First-principles data

Q: What does DFT-HSE06 give for beta-germanium nitride(10-10) surface (thickness t = 13.9 Å)?
A: The nearest-neighbor distance averaged over all atoms is 1.812 Å, the extent of the slab's atomic coordinates along the surface normal is 14.04 Å and the shortest interatomic distance d_min is 1.733 Å.

Task: estimate the rVV10 result for a neutral Pt vacancy (site 2 of 2) in Ti2Pt2S3Se5 (Pm) (24-atom cell, from the pure elements).
Answer: energy of formation 3.40 eV

Q: What does mBEEF give for the (100) surface of MgPtIn (I4mm) (13.9 Å film) (remark: doubtful: it includes the strain energy of another functional's geometry)?
A: The surface energy σ is 1.17 J/m².

Q: What does DFT-PBEsol give for the neutral point defect V_K in K₂AgCuF₆ (No. 139) (30-atom host supercell)?
A: The DOS within ~0.4 eV of EF is 0.320 states/eV per atom.

Measurements on Fe2CoSi (F-43m) find a saturation moment per atom of 1.248 μB (inverse Heusler Xa (Hg2CuTi type)).
Task: estimate the DFT-r2SCAN result for inverse Heusler Fe2CoSi (F-43m).
Answer: net magnetic moment μ 1.31 μB per atom

Q: What does DFT-HSE06 give for Ca₉In₄ (No. 87) (remark: doubtful: it includes the strain energy of another functional's geometry)?
A: The E_form is -0.36 eV per atom.

Q: What does DFT-r2SCAN give for the point defect Sb_Pb (site 1 of 3) in Pb₅S₂Te₃ (No. 166) (1 out of 20)?
A: The unit cell dimension a is 4.462 Å, the unit-cell parameter c is 54.31 Å, the average distance from the dopant site to its 6 nearest neighbors is 3.121 Å and the relative change in mean atomic volume is -0.391 %.

Q: What does r2SCAN+SOC give for VRh₄Pt₄ (No. 139)?
A: The DOS within ~0.2 eV of EF is 0.796 states/eV per atom.

Task: estimate the DFT (LDA) result for the point defect In_Si in triiron silicide (No. 194) (25% In-doped).
Answer: DOS within ~0.4 eV of EF 0.805 states/eV per atom, spin polarisation near the Fermi level -31.44 %, total spin moment per cell 25.36 μ_B and maximum atom-resolved spin moment 2.188 μ_B

Task: estimate the DFT-r2SCAN result for Si substituting for Te in wurtzite CdTe (P63mc) (1 in 18).
Answer: substitutional energy 3.74 eV

Q: What does MACE-MPA-0 (machine-learned potential) give for the (0001) surface of CrIr3 (P63/mmc) (4.3 Å film)?
A: The surface energy σ is 2.42 J/m².

Q: What does rev-vdW-DF2 give for a neutral W interstitial in Cs2WClBr5 (I4mm) (36-atom cell, from the pure elements) (remark: doubtful: it includes the strain energy of another functional's geometry)?
A: The energy of formation is 3.04 eV.